At the DD-RSH-CAM level, Ni3ZnO7 in R-3 shows a calculated minimum vertical band gap of 3.101 eV. At the mTASK level, H3PO4 in Cm (at p = 1 GPa) shows a calculated minimum vertical band gap of 9.773 eV. According to MN15, SnCd2HgS4 in I-42m has a calculated minimum vertical band gap of 3.495 eV and a median ħω of optical transitions of 7.217 eV. At the evGW0@r2SCAN level, vacancy-ordered double perovskite Rb2PtCl6 in Fm-3m shows a calculated minimum vertical band gap of 4.814 eV. According to revTPSS, Sc2MgGeO5 in P3m1 has a calculated minimum vertical band gap of 2.376 eV. Measurements on unstrained MgSe (zinc blende, F-43m) find a band gap of 4.05 eV (300 K). According to DSH, zinc-blende MgSe ((001)-plane biaxial strain: -3%) has a calculated minimum vertical band gap of 4.509 eV and a median ħω of optical transitions of 8.199 eV. At the HSE06+D3(BJ) level, C12H8O4S4 in C2221 ((001)-plane biaxial strain: +2.4%) shows a calculated minimum vertical band gap of 2.640 eV. At the DD-RSH-CAM level, CIN in R3m shows a calculated minimum vertical band gap of 7.657 eV. At the HSE06+D3(BJ) level, C2H6Br5SeTa in Cmc21 shows a calculated minimum vertical band gap of 2.915 eV. According to HSE06+D3, HfSn2S4Se2 in Cm has a calculated minimum vertical band gap of 1.982 eV. According to rVV10, C4O2Se4 in P21/c has a calculated minimum vertical band gap of 2.297 eV. Measurements on MgZn2O3 (alloy, P63mc) find a band gap of 3.99 eV (film, optical transmission). According to HSE06@PBE, MgZn2O3 in I-4m2 ((110)-plane biaxial strain: +1%) has a calculated minimum vertical band gap of 3.183 eV. According to SG4, BaGe4O9 in P321 has a calculated minimum vertical band gap of 3.359 eV. At the DFT-HSE06 level, ordered LiBa0.5Sr0.25Ca0.25P in C2/m (uniaxial ε_[100] = +1.5%, ε⊥ = 0) shows a calculated minimum vertical band gap of 1.682 eV, a strain energy per atom of 1.065 meV atom⁻¹ and a stress along the uniaxial loading direction (positive for tension) of 1.104 GPa. According to rVV10, C6H7N3O3 in P21/c ((001)-plane biaxial strain: +0.8%) has a calculated minimum vertical band gap of 2.986 eV. At the DFT-HSE06 level, Sc3GaAl4N8 in Cm (+2% biaxial strain in the (010) plane) shows a calculated minimum vertical band gap of 4.431 eV, a strain energy per atom of 9.202 meV atom⁻¹ and an average in-plane normal stress (+ tensile, − compressive) of 6.284 GPa. According to DD-RSH-CAM, Ti2P2O9 in P21/c (+1.6% [010] uniaxial strain) has a calculated minimum vertical band gap of 7.362 eV. At the DFT-r2SCAN level, ordered CuBS1.5Se0.5 in Pc shows a calculated minimum vertical band gap of 1.798 eV. At the r2SCAN+D3(BJ) level, Sn3TeSe5 in R3 shows a calculated minimum vertical band gap of 0.795 eV. At the M06-SX level, MgHg5Te6 in P3m1 (+0.5% [11-20] uniaxial strain) shows a calculated minimum vertical band gap of 0.395 eV. According to DFT-PBEsol, Cd2Zn4S5Te in P3 (-4.5% biaxial strain in the (0001) plane, other dimensions held) has a calculated minimum vertical band gap of 1.647 eV. At the HSE06@PBE level, ordered Ga0.5Al0.5N in Cm ((001)-plane biaxial strain: -1.6%) shows a calculated minimum vertical band gap of 4.406 eV. At the DFT-HSE06 level, Rb2K2AuBr2Cl in P2/m ((001)-plane biaxial strain: +3.6%) shows a calculated minimum vertical band gap of 3.788 eV, a strain energy per atom of 5.080 meV atom⁻¹ and an average in-plane normal stress (+ tensile, − compressive) of 0.603 GPa. At the MGGAC level, Rb2PdH6 in Fm-3m ((001)-plane biaxial strain: +1%) shows a calculated minimum vertical band gap of 4.280 eV.